Calculated properties

Q: What does WC give for Zr2CrHf2Mn [Cmcm] (remark: doubtful: it includes the strain energy of another functional's geometry)?
A: The heat of formation is 0.1 eV/atom.

Task: estimate the DFT (r2SCAN) result for Nb8Ti3AlMo4 [No. 221].
Answer: optical reflectivity at a wavelength of 589 nm 56.00 %, n at 589 nm 3.162, imaginary refractive index (589 nm) 3.380, n at 193 nm 0.844 and imaginary refractive index (193 nm) 2.767

Task: estimate the CHGNet 0.3.0+D3(BJ) (machine-learned potential) result for C6H4S4 [P-1] (at 0.5 GPa).
Answer: lowest q = 0 optical phonon frequency ν_opt (minus sign if imaginary) -38.36 1/cm

Task: estimate the vdW-DF-C09 result for Mn4CoAl5 [No. 123].
Answer: total magnetic moment per atom 0.9 Bohr magnetons per atom

Task: estimate the SCAN result for NiRh2Ti3 [No. 164] (remark: doubtful: it includes the strain energy of another functional's geometry).
Answer: heat of formation -0.7 eV/atom

Q: What does PBEsol+DMFT give for CsTlMnCl4Br2 [No. 119]?
A: The largest persistent d-electron local moment in the paramagnet is 3.291 μB and the maximum instantaneous local moment of a d shell is 3.499 μB.

Task: estimate the DFT (LDA) result for CaGe2S3 [No. 139].
Answer: heat of formation -1.0 eV/atom

Q: What does mBEEF give for vanadium(II) selenide [No. 63]?
A: The total magnetic moment per atom is 0.0 Bohr magnetons per atom.

Q: What does DFT (r2SCAN) give for BaYAs [I4/mmm]?
A: The heat of formation is -1.1 eV/atom.

Task: estimate the PET-OMat-S (machine-learned potential) result for CsLaCdTe3 [No. 63] (+0.75% [100] uniaxial strain).
Answer: atomic volume 42 Å³/atom
As measured, unstrained CsLaCdTe3 (Cmcm) has a volume of 39.28 Å³/atom (293 K, diffraction).

Q: What does PET-MAD-S 1.6 (machine-learned potential) give for GeSi6C [Amm2]?
A: The atomic volume is 18 Å³/atom.

Q: What does PET-OMat-S (machine-learned potential) give for CoPdZrSi2 [No. 22] (atomic ordering with F222 symmetry)?
A: The heat of formation is -0.8 eV/atom.

Task: estimate the DFT (LDA) result for NbRu2RhAl2 [No. 99].
Answer: calculated Eg 0.0 eV

Task: estimate the MACE-MPA-0 (machine-learned potential) result for IrSnTe4 [No. 10] (remark: doubtful: it includes the strain energy of another functional's geometry).
Answer: heat of formation -0.2 eV/atom

Q: What does DFT (PBEsol) give for NbV8Mo [No. 12] (remark: without LO-TO splitting)?
A: The highest-frequency Γ mode without LO–TO splitting is 271 1/cm.

Q: What does DFT (LDA) give for Ca2ZnSO6 [R-3]?
A: The electron effective mass is 0.60 m₀.